First-principles data

Q: What does r²SCAN+D4 give for ferroelectric sodium nitrite (remark: without LO-TO splitting)?
A: The top optical phonon is 1369 cm-1.
In the lab, it shows a highest zone-centre phonon of 1320 cm⁻¹ (ferroelectric, 298 K, nu1 internal mode, A1; only TO frequencies listed).

Task: estimate the LDA result for full-Heusler Ru₂TiGe.
Answer: lattice constant a 5.969 Å
In the lab, it shows a = 6.034 Å (polycrystal, 300 K, powder X-ray diffraction).

Q: What does rev-vdW-DF2 give for L12 Cu₃Au?
A: The volume is 13.3 Å³/atom.
As measured, it has a volume of 13.08 Å³/atom (diffraction).

Q: What does HSE06 give for perovskite RbMnF3 in Pm-3m (on the r2SCAN+rVV10 structure) (remark: on the structure from r²SCAN+rVV10)?
A: The electronic permittivity is 2.28.
Measurements on it find an electronic permittivity of 2.09 (single crystal, infrared reflectivity at room temperature).